| Formula | Space group | Case | Functional | Remark | Atomic volume [Å^3/atom] | experiment |
|---|---|---|---|---|---|---|
| CdHgMgPbSe4 | I-4, No. 82 | - | DFT (PBEsol) | - | 30.2 | - |
| KNaCdSnS4 | I-4 | - | DFT (PBEsol) | - | 26.2 | - |
| In2MgZn | R-3m, No. 166 | - | PET-MAD-S 1.6 (machine-learned potential) | - | 21.6 | - |
| TiCrC | R3m | - | DFT (PBEsol) | - | 11.2 | - |
| Pd6SbTe2 | I4mm, No. 107 | under 10 GPa | DFT (PBEsol) | - | 17.3 | - |
| AsGaN3Sc3 | P3m1, No. 156 | - | SevenNet-l3i5 (machine-learned potential) | doubtful: it relaxed to a cell whose proportions differ from the given one's by over 8% | 16.3 | - |
| Ir3AgCu4 | Cm | -1% biaxial strain in the (001) plane | DFT (r2SCAN) | - | 13.3 | - |
| Fe5CoNi | Cm | -3% biaxial strain in the (100) plane | MEAM (force field) | - | 11.5 | - |
| bromine | C2/m, No. 12 | under 2 GPa | r²SCAN+rVV10 | - | 29.0 | Br (Cmce) at ambient pressure: volume = 32.57 Å³/atom (123 K, diffraction) |
| PbSbNO2 | P4/mmm | - | DFT (LDA) | - | 13.0 | - |
| Au3In2NiSn3 | P3m1, No. 156 | - | DFT (PBEsol) | - | 22.3 | - |
| Pb4SSe4Sr | Immm, No. 71 | - | DFT (r2SCAN) | - | 29.2 | - |